r2SCAN predicts that Ni9FeV2 in No. 71 has a crystallographic density Dx of 8.744 g cm⁻³, a nearest-neighbor distance averaged over all atoms of 2.466 Å, a lattice constant a of 3.489 Å, a cell parameter along the b axis of 7.099 Å, a c of 10.52 Å and a mean separation ⟨d⟩ between vanadium and its 12 closest neighbors of 2.481 Å.

PBEsol gives CrWTiC3 in No. 156 a formation enthalpy of -0.27 eV per atom.

TPSS gives Ca3BaH4N4 in No. 107 a directionally averaged hole effective mass (harmonic mean) of 1.049 mₑ.

PBEsol predicts that chalcopyrite InAgTe2 has an atomic volume of 33.0 Å^3/atom. Experimentally, InAgTe2 (I-42d) has a volume of 33.02 Å³/atom (diffraction).

PBEsol+DMFT gives WRuO5 in No. 107 a max. long-lived d moment (PM state) of 0.992 μB, a max. d-shell μ_inst of 1.738 μB and a quasiparticle mass enhancement factor m*/mb of 2.096.

r2SCAN gives Na2HPS4 in Cm a mean separation ⟨d⟩ between sodium and its 2 closest neighbors of 2.821 Å.

MACE-MPA-0 (machine-learned potential) gives MnAlSn in I4mm (remark: without LO-TO splitting) a highest phonon wavenumber at q = 0 (without LO–TO splitting) of 262 cm-1.

HSE06 predicts that Sc3CdC in No. 221 has an atomic volume of 18.9 Å^3/atom.

TM predicts that Mo2AlInO8 in No. 164 has a calculated direct band gap of 2.762 eV.

PBEsol predicts that CdZnSSe in P3m1 has a wavenumber of the lowest-lying optical phonon at the Brillouin zone centre (negative if imaginary) of 24.91 cm-1.

WC predicts that Mo3N2 in No. 167 has a mean density of states in a window of roughly ±0.2 eV centred on EF of 0.580 states/eV per atom.

LDA gives GaOF in No. 160 (at 6 gigapascals) an atomic volume of 10.0 Å^3/atom.

PBEsol gives Sn4CuPd2 in No. 166 ((10-10)-plane biaxial strain: +1.6%, cell clamped out of plane) a mean density of states in a window of roughly ±0.2 eV centred on EF of 0.385 states/eV per atom, a strain-induced change in total energy of 6.695 meV atom⁻¹ and an average in-plane stress (tensile positive) of 3.122 GPa.

HSE06+BSE predicts that scheelite-type VYO4 has a binding energy of the first direct exciton of 0.966 eV, a lowest optically allowed excitonic transition energy of 3.725 eV and a refractive index at 589 nm including excitonic effects of 2.302. Measurements on VYO4 (tetragonal, I41/amd) find a refractive index of 2.1 (single crystal, average index).

HSE06 gives AlYPAs in No. 160 an average electron effective mass of 1.45 mₑ.

r2SCAN predicts that RuW in No. 146 (lattice parameters set to WMo values) has a mean density of states in a window of roughly ±0.2 eV centred on EF of 0.920 states/eV per atom.